First-principles data

rhombohedral PdLiF₃ (R3c) was studied in r²SCAN, where its volume equals 11.8 Å³/atom.

monoclinic FeSr₂SbO₆ (C2/m) was studied in HSE06, where its calculated band gap equals 3.55 eV.

Within HSE06, Na2SnTeO6 (P21/c) is found to have a calculated least direct gap of 3.00 eV.

Within r2SCAN+rVV10, RbMn3O6 (C2/c) is found to have a bulk modulus of 67 GPa.

Within r²SCAN, tetragonal MnThLiSi₂ (P4₂/mmc) is found to have a formation energy of -0.58 eV/atom.

Within r²SCAN, tetragonal Al₅Ti₃Ge₂ (I4/mmm) is found to have a net magnetic moment of 0.00 μB/atom.

Within HSE06, monoclinic GeAs₂Te₄ (C2/m) is found to have a calculated band gap of 0.52 eV.

Lu6FeSb2 (P-62m) was studied in PBE, where its largest atomic moment equals 1.17 μB, its magnetisation equals 0.04 T, its size of the spin polarisation at Fermi level equals 39 % and its lead of parallel spins over the best other order equals 10 meV per magnetic atom.

Within HSE06, monoclinic CoLaO₃ (Pm) is found to have a largest atomic moment of 2.85 μB and a magnetisation of 0.17 T. Experimentally, CoLaO3 (phase not stated) has a saturation moment per atom of 0.14 μB (epitaxial film under tensile strain).

layered FeLiO₂ was studied in HSE06, where its calculated band gap equals 2.59 eV.

monoclinic Ta₂PtS₆ (C2/m) was studied in r²SCAN, where its formation energy equals -0.99 eV/atom.

Within PBE0, ZnF2 (P3221) is found to have a calculated least direct gap of 7.26 eV, a density of 2.89 g/cm³ and an energy above competing phases of 103 meV/atom. In the lab, ZnF2 (P42/mnm) shows a band gap of 7.0 eV. In the lab, ZnF2 (tetragonal, P42/mnm) shows a density of 4.9 g/cm³.

NbCuGa (Cmcm) was studied in r²SCAN, where its net magnetic moment equals 0.00 μB/atom.

Within PBE, tetragonal ordered Cs₀.₅Li₀.₅H (P4/nmm) is found to have a net magnetic moment of 0.00 μB/atom.

Within r²SCAN, tetragonal InRbSe₂ (I4/mcm) is found to have a volume of 30.9 Å³/atom. As measured, InRbSe2 (C2/c) has a volume of 32.77 Å³/atom (diffraction).

Within r²SCAN, triclinic CoCuCs₃O₅ (P1̄) is found to have a largest atomic moment of 2.86 μB and a magnetisation of 0.26 T.